alpha-cristobalite SiO₂(100) surface, film 12.7 angstroms in thickness | PBE0@PBE | calculated minimum vertical band gap 5.038 eV [expt.: bulk SiO2 (P42/mnm): optical gap 8.75 eV (single crystal, 290 K, optical absorption threshold)]
Co₃Fe(111) surface in Pm3̄m, no. 221, film 4.0 angstroms in thickness | LDA (VWN) | electronic DOS in a window of about ±0.2 eV centered on the Fermi energy 1.387 states/eV per atom | degree of spin polarisation around EF -65.65 % | largest local magnetic moment (spin contribution) 2.620 μ_B
ZnSnAs2 in P-4m2, In substituting for Zn, 1 in 8 | PBEsol+D3 (remark: doubtful: it includes the strain energy of another functional's geometry) | energy of substitution 0.11 eV
W₄S₅Te₃ in Pm, no. 6, V_Te⁰ center (site 1 of 3), 24-atom cell, chemical potentials of the pure elements | LDA (remark: doubtful: it includes the strain energy of another functional's geometry) | ΔEf 2.33 eV
TiSiO₄ in Cmmm, no. 65, Ti_Si⁰ center, 24-atom cell, chemical potentials of the pure elements | RPBE (remark: doubtful: it includes the strain energy of another functional's geometry) | ΔEf -0.76 eV
α-Sn(110) surface in Fd3̄m, no. 227, 18.8 Å slab, dangling bonds saturated with H | LDA (remark: doubtful: it includes the strain energy of another functional's geometry) | γ (relative to bulk and molecular H₂) 0.418 J m-2
ZB GaAs(110) surface, film 22.4 angstroms in thickness | MACE-MPA-0 (machine-learned potential) | surface formation energy 0.57 J m-2 [expt.: surface energy 0.86 J/m² (zinc-blende, (110) face)]
WMoO6 in Amm2, neutral F interstitial, 32-atom cell | rev-vdW-DF2 | displacement d_max of the most displaced host atom 0.285 Å
WC-type NbN in P-6m2 | PBEsol | cell volume per atom 10.7 A^3/atom [expt.: volume 10.44 Å³/atom (diffraction)]
CuGaW₂O₈ in P2, no. 3 | PBE0 | calculated largest energy gap near the Fermi level 2.258 eV | calculated energy separation between the highest filled and lowest empty states 2.258 eV
CuAl3 in R-3m, (11-20) surface, 4.3 Å film | SevenNet-0 (machine-learned potential) | surface formation energy 0.98 J m-2
SiGe₃N₄O₂ in P1, no. 1 | PBE (remark: doubtful) | directional harmonic mean hole mass ⟨1/mh*⟩⁻¹ 2.524 m_0